DFT results

LDA run on LaAg2Ga2 (I4/mmm, tetragonal) finished: DOS within ~0.2 eV of EF = 0.563 states/eV per atom
BEEF-vdW run on Mn2AlB2 MAB phase, biaxially strained by +1% in the (001) plane finished: DOS within ~0.2 eV of EF = 0.488 states/eV per atom, spin polarization near the Fermi level = 25.83 %, largest on-site spin moment = 0.427 μ_B, strain energy = 2.895 meV atom⁻¹, mean in-plane stress σ∥ (positive = tensile) = 5.150 GPa; vs experiment: unstrained Mn2AlB2 (Cmmm): ordered moment 0.71 μB (for Mn, 1.6 K, neutron powder diffraction)
PBEsol+SOC run on Ce3YO (Pm-3m, cubic), under 0.5 GPa pressure finished: DOS within ~0.2 eV of EF = 2.571 states/eV per atom
GGA-PBEsol run on V7Ge (Pm-3, cubic) finished: DOS within ~0.2 eV of EF = 0.925 states/eV per atom, GH = 88.89 GPa, E_VRH = 231.9 GPa, elastic stiffness constant C11 = 312.9 GPa, elastic stiffness constant C12 = 140.0 GPa, elastic stiffness constant C44 = 90.57 GPa
r²SCAN run on Zr2Si2TeSe (P4mm, tetragonal) finished: DOS within ~0.2 eV of EF = 0.132 states/eV per atom
GGA-PBEsol run on Mg2Co3In (Cmmm, orthorhombic), in the Mg2Rh3In lattice (remark: doubtful) finished: DOS within ~0.2 eV of EF = 1.500 states/eV per atom, spin polarization near the Fermi level = -48.26 %, largest on-site spin moment = 0.883 μ_B
SCAN+rVV10 run on Li5In4 (P-3m1, trigonal) finished: DOS within ~0.2 eV of EF = 0.158 states/eV per atom
revTPSS run on MgLa (P4/nmm) finished: DOS within ~0.2 eV of EF = 1.157 states/eV per atom
r²SCAN+SOC run on A15 V3Sn (Pm-3n, cubic), biaxially strained by -0.5% in the (001) plane finished: DOS within ~0.2 eV of EF = 1.398 states/eV per atom, strain energy = 0.707 meV atom⁻¹, mean in-plane stress σ∥ (positive = tensile) = -1.400 GPa
r²SCAN+rVV10 run on phi-AgIn2 finished: DOS within ~0.2 eV of EF = 0.376 states/eV per atom
WC run on CuTi2As3 (P-4m2), on the lattice of CuHf2As3 finished: DOS within ~0.2 eV of EF = 0.596 states/eV per atom
r²SCAN run on α-TiAu finished: DOS within ~0.2 eV of EF = 0.498 states/eV per atom, mean Fermi speed = 4.242 10⁵ m/s, direction-averaged ωp = 4.083 eV, in-plane Drude plasma frequency = 4.521 eV, intraband plasma energy for polarisation parallel to the c axis = 3.022 eV, direction-averaged ρλ = 13.96 10⁻¹⁶ Ω m²
WC run on AuAl (P-6m2) finished: DOS within ~0.2 eV of EF = 0.283 states/eV per atom, mean Fermi speed = 11.64 10⁵ m/s
HSE12s run on MnFeAl2 (Fm-3m, cubic) finished: DOS within ~0.2 eV of EF = 0.254 states/eV per atom, spin polarization near the Fermi level = -41.79 %, largest on-site spin moment = 4.147 μ_B
LDA run on ScPd2Ga2 (P-3m1) finished: DOS within ~0.2 eV of EF = 0.317 states/eV per atom
LDA (VWN) run on La2Ru2Zn (Immm, orthorhombic) finished: DOS within ~0.2 eV of EF = 0.621 states/eV per atom
vdW-DF-cx run on Sc2As (P4/nmm, tetragonal) finished: DOS within ~0.2 eV of EF = 0.777 states/eV per atom
r²SCAN run on ZrPd2 (I4/mmm, tetragonal), in the TiPd2 lattice finished: DOS within ~0.2 eV of EF = 0.546 states/eV per atom
SCAN run on V2WNb2 (R-3m, rhombohedral) finished: DOS within ~0.2 eV of EF = 1.259 states/eV per atom
GGA-PBEsol run on Sr2Au3Ge (R-3m, rhombohedral), (0001) in-plane biaxial strain of +1.5%, no out-of-plane cell relaxation finished: DOS within ~0.2 eV of EF = 0.406 states/eV per atom, strain energy = 5.348 meV atom⁻¹, mean in-plane stress σ∥ (positive = tensile) = 2.410 GPa
r²SCAN+SOC run on Ti2GaP (R-3m, rhombohedral) finished: DOS within ~0.2 eV of EF = 0.568 states/eV per atom, mean Fermi speed = 2.361 10⁵ m/s
r²SCAN+D3(BJ) run on Al4NAs3 (Pmm2, orthorhombic), in the Ga4NAs3 lattice finished: DOS within ~0.2 eV of EF = 0.020 states/eV per atom
optB88-vdW run on HfRh2Al (Fm-3m, cubic) finished: DOS within ~0.2 eV of EF = 0.793 states/eV per atom, mean Fermi speed = 3.423 10⁵ m/s
GGA-PBEsol run on CaAu2Si2 (I4/mmm, tetragonal) finished: DOS within ~0.2 eV of EF = 0.276 states/eV per atom, direction-averaged ωp = 5.607 eV, in-plane Drude plasma frequency = 5.357 eV, intraband plasma energy for polarisation parallel to the c axis = 6.076 eV, direction-averaged ρλ = 14.59 10⁻¹⁶ Ω m², ρλ perpendicular to the c-axis = 15.86 10⁻¹⁶ Ω m²